Simulation summary

formula  symmetry  system  experimental value  functional  calculated energy band gap [eV]
TaNb3CN3  P4mm  -  -  revTPSS  0.0
monoclinic Mo2SSe3  P2/m, No. 10  -  -  HSE06@PBE  1.1
monoclinic PbSi5Ge4C2  Cm, No. 8  -  -  LDA  0.0
Ga3P2Sb  P3m1  (11-20) surface, 7.9 Å film  Ga3P2Sb (alloy, F-43m): band gap 1.65 eV (film)  HSE06  1.5